DFT results

phenacite-type trigermanium tetranitride, neutral hydrogen interstitial (H_i), 28-atom supercell
functional: optB86b-vdW
calculated widest gap near the Fermi level: 1.942 eV
calculated gap between filled and empty levels: 0.000 eV

zinc monoxide (ZnO) in R3m, neutral lithium interstitial (Li_i), +1% biaxial strain in the (111) plane, 32-atom supercell
functional: DFT (PBEsol)
calculated widest gap near the Fermi level: 0.480 eV
calculated gap between filled and empty levels: 0.000 eV
lab value: undoped ZnO (phase not stated): band gap 3.37 eV (direct, bulk, approximate)

ReTe2 in Pa-3, (110) surface, 9.2 Å film
functional: DFT (PBEsol)
work function: 4.6 eV

Fe2CoPd in P4/mmm
functional: SevenNet-l3i5 (machine-learned potential)
remark: doubtful: it relaxed to a cell whose proportions differ from the given one's by over 8%
energy of formation: -0.1 eV/atom

GaAlNAs in R3m, (11-20) surface, 3.5 Å film
functional: DFT (PBEsol)
mean distance to the nearest neighbour: 1.968 Å
distance between the film's outermost nuclei: 2.863 Å
shortest distance between two atoms: 1.801 Å

Al2CO in P-6m2, (11-20) surface, 5.2 Å film
functional: HSE06@PBE
calculated band gap: 2.6 eV

wurtzite MgSe in P63mc, (11-20) surface, 8.4 Å film
functional: optB88-vdW
remark: doubtful: it includes the strain energy of another functional's geometry
surface energy: 0.6 J/m2

Pd4Se in P-421c, (001) surface, 11.3 Å film
functional: DFT (PBEsol)
mean distance to the nearest neighbour: 2.445 Å
distance between the film's outermost nuclei: 9.739 Å
shortest distance between two atoms: 2.413 Å

iron monoboride (FeB), (010)-oriented film, thickness ~7 Å, Mn replacing the outermost Fe atoms
functional: DFT (PBE)
mean distance to the nearest neighbour: 1.934 Å
height between the outermost atoms: 5.921 Å
distance from a replaced site to the nearest atom of the rest of the film: 2.126 Å

YLuB4C4 in P4/m, neutral Y-on-Lu antisite, 40-atom cell
functional: r2SCAN meta-GGA
density of states within about 0.4 eV of the Fermi level: 0.160 states/eV per atom

TiMoSe2Te2 in P-6m2, Br substituting for Se, under -0.8% of biaxial strain in the (0001) plane (on the ordered crystal's own axes), 1 in 8
functional: DFT-LDA
remark: doubtful
density of states within about 0.4 eV of the Fermi level: 0.679 states/eV per atom

rhombohedral graphite (carbon) in R-3m, 2D sheet, N = 4 layers
functional: DFT-LDA
remark: doubtful
work function: 4.5 eV
lab value: C (graphene, P63/mmc): work function 4.6 eV (monolayer)

TaNbC2 in P4/mmm, substitutional titanium impurity at the tantalum site (Ti_Ta), Ti doping level: 12.5%
functional: r2SCAN meta-GGA
density of states within about 0.4 eV of the Fermi level: 0.322 states/eV per atom

FePdSn3Pb in C2
functional: SevenNet-0 (machine-learned potential)
shear modulus (Hill average): 13.49 GPa
Young's modulus (Hill average): 37.97 GPa
highest zone-centre vibration of the computed cell: 152.0 cm⁻¹
energy of mixing from FePdPb4 and FePdSn4 in the I422 structure: 8.519 meV/atom

InGaAsSb in R3m, substitutional selenium impurity at the arsenic site (Se_As), Se doping level: 25%
functional: r²SCAN+D4
density of states within about 0.4 eV of the Fermi level: 0.151 states/eV per atom

BaTaS3, (10-10)-oriented film, thickness ~12 Å, Te replacing the outermost S atoms
functional: LDA+SOC
work function: 3.8 eV

Zn6Se3TeS2 in P2
functional: DFT (PBEsol)
mean distance from Te to its 4 nearest neighbours: 2.610 Å
mean distance from S to its 4 nearest neighbours: 2.385 Å

TiW2B6 in R-3m, neutral tungsten-on-titanium antisite (W_Ti), relative to the pure elements, supercell of 36 atoms
functional: r²SCAN+SOC
remark: doubtful: it includes the strain energy of another functional's geometry
defect formation energy: 3.8 eV

In5P3As2(100) in Imm2, film thickness 4.3 Å
functional: DFT (PBE)
electron affinity: 3.6 eV

SnGeO4 in Cmmm
functional: DFT (PBEsol)
calculated band gap: 0.9 eV

CaZn2P2 in P-3m1, (11-20) surface, 4.0 Å film
functional: r2SCAN meta-GGA
mean distance to the nearest neighbour: 2.437 Å
distance between the film's outermost nuclei: 2.182 Å
shortest distance between two atoms: 2.333 Å

Pt2Se3Te, neutral tellurium-site vacancy (V_Te) in a sheet, relative to the pure elements, supercell of 24 atoms
functional: DFT (PBEsol)
remark: doubtful: it includes the strain energy of another functional's geometry
defect formation energy: 1.9 eV

D022 TaPd3 in I4/mmm
functional: PET-MAD-S 1.6 (machine-learned potential)
energy of formation: -0.5 eV/atom
lab value: formation enthalpy -144.4 kJ/mol (direct synthesis calorimetry at 1473 K)

Ga4ScAlN6 in Cm
functional: MACE-MPA-0 (machine-learned potential)
energy of formation: -0.8 eV/atom

HfZr2N3 in P-3m1, substitutional carbon impurity at the nitrogen site (C_N) (site 4 of 4), site fraction 1/18
functional: r2SCAN meta-GGA
remark: doubtful: it includes the strain energy of another functional's geometry
substitution energy: 2.1 eV

SrIrP in P213, substitutional arsenic impurity at the phosphorus site (As_P), As doping level: 12.5%
functional: DFT (PBE)
density of states within about 0.4 eV of the Fermi level: 0.250 states/eV per atom

L11 PtCu in R-3m, (10-10) surface, 6.3 Å film
functional: DFT (PBE)
surface energy: 1.8 J/m2

MoGeSi(110) in I4mm, film thickness 9.3 Å
functional: DFT (PBEsol)
density of states within about 0.2 eV of the Fermi level: 0.564 states/eV per atom

Ta2WPtSi4 in Pm
functional: DFT (PBE)
energy of formation: -0.2 eV/atom

Mg2TiGeO6 in R3, substitutional copper impurity at the magnesium site (Cu_Mg) (site 1 of 2), site fraction 1/8
functional: vdW-DF-C09
remark: doubtful: it includes the strain energy of another functional's geometry
substitution energy: 5.4 eV

lead dibromide (PbBr2) in P63mc, 2D sheet, N = 2 layers
functional: HSE06@PBE
calculated smallest direct gap: 3.600 eV
lab value: bulk PbBr2 (Pnma): band gap 4.23 eV (from exciton spectrum)

γ-molybdenum monocarbide(11-20), film thickness 10.1 Å
functional: r2SCAN meta-GGA
work function: 4.2 eV
lab value: MoC (phase not stated): work function 3.8 eV